Computed values

1. HfSnSSe3 in P3m1, external pressure of 4.5 GPa: PET-OMat-S+D3(BJ) (machine-learned potential) average volume per atom 22.0 Å³/atom
2. Ti2NP in R-3m: PET-OMat-S (machine-learned potential) ΔEf -1.34 eV atom⁻¹
3. LiBO2 in P21/c, at 4 GPa: PET-OMAD-S (machine-learned potential) average volume per atom 8.4 Å³/atom; vs measured: LiBO2 (P21/c) at ambient pressure: volume = 9.26 Å³/atom (diffraction)
4. Zn6HgTe7 in R3m: Stillinger-Weber (force field) C44 16.82 GPa, VRH Poisson's ratio 0.331, polycrystalline longitudinal elastic wave velocity vl 3.523 km s⁻¹, polycrystalline shear wave velocity 1.770 km s⁻¹, Debye characteristic temperature from elastic data 192.2 K
5. ZnB4Sn in Pmmm, external pressure of 4 GPa: optB88-vdW average volume per atom 10.6 Å³/atom
6. HfZrTi2S8 in P3m1, (0001) plane strained biaxially by +4.5%, remaining dimensions unchanged: PBE+D3(BJ) strain energy 37.39 meV atom⁻¹, average in-plane normal stress (+ tensile, − compressive) 6.457 GPa
7. wurtzite aluminium nitride in P63mc, under uniaxial strain of +2.4% in the [11-20] direction: GW (G0W0@PBE) computed minimum direct band gap 5.295 eV; vs measured: unstrained AlN (2H, P63mc): band gap = 6.2 eV (300 K)
8. yttrium monoaluminate in R32: r2SCAN bulk modulus K 188 GPa; vs measured: YAlO3 (Pnma): bulk modulus = 192 GPa
9. Zr2SnGeO8 in Cmm2: MACE-MPA-0 (machine-learned potential) Voigt–Reuss–Hill shear modulus 87.86 GPa, Young's modulus (Voigt–Reuss–Hill average) 227.1 GPa, VRH Poisson's ratio 0.292, polycrystalline longitudinal elastic wave velocity vl 7.261 km s⁻¹, polycrystalline shear wave velocity 3.933 km s⁻¹, Debye characteristic temperature from elastic data 567.2 K
10. 2H-stannic sulfide in P-3m1, under biaxial strain of +1.6% in the (0001) plane: B3LYP computed Eg 2.25 eV; vs measured: unstrained SnS2 (berndtite, P-3m1): band gap = 2.1 eV
11. SrNiGa3 in Cmcm: PBE ΔEf -0.44 eV atom⁻¹
12. lutetium orthoniobate in P-4m2: optB86b-vdW computed minimum direct band gap 1.956 eV
13. ZrSn3O8 in P2: PBEsol (remark: doubtful) mh* (harmonic average over directions) 2.522 m_e
14. SnSi5Ge6 in P3m1, under biaxial strain of +1.5% in the (0001) plane: r2SCAN relative change in the (0001) interplanar spacing -0.434 %
15. Zr5AlSiC3 in R3m: SevenNet-l3i5 (machine-learned potential) average volume per atom 16.2 Å³/atom
16. Hg7SSe6 in Imm2: MACE-MPA-0 (machine-learned potential) minimum optical phonon frequency ω_min at the Γ point (imaginary modes negative) 17.38 1/cm
17. InVSe4 in Pmn21, under biaxial strain of +0.8% in the (001) plane: PBE+D3(BJ) average volume per atom 22.2 Å³/atom
18. GaAl2BAs4 in Cm: PBEsol (remark: doubtful: the result may have an error that comes from the set-up or the analysis) average distance from the As site to its first coordination shell 2.329 Å
19. Ca3AsSb in Pmm2: PBE (remark: doubtful) mh* (harmonic average over directions) 0.677 m_e
20. Ag3Cd3Sn2 in Pmm2: PBEsol density of states within about 0.2 eV of the Fermi energy 0.319 states/eV per atom
21. CrGaS2Cl2 in Pmm2, in the CrGaS2Br2 lattice: rev-vdW-DF2 average nearest-neighbor distance 2.418 Å, avg. NN distance at the Cl site (2 neighbors) 2.415 Å
22. ordered Si3.5Ge1.5C2 in R3m, external pressure of 1.5 GPa: rev-vdW-DF2 relative volume change -1.556 %
23. Zn4SiGe3N8 in P1, -1.2% uniaxial strain along [010]: PET-OMAD-S (machine-learned potential) average volume per atom 11.6 Å³/atom
24. silicon(IV) oxide in I4/mcm: rev-vdW-DF2 (remark: without LO-TO splitting) highest optical phonon frequency at Γ 1008 1/cm; vs measured: SiO2 (P42/mnm): highest zone-centre phonon = 966.2 cm⁻¹ (Raman)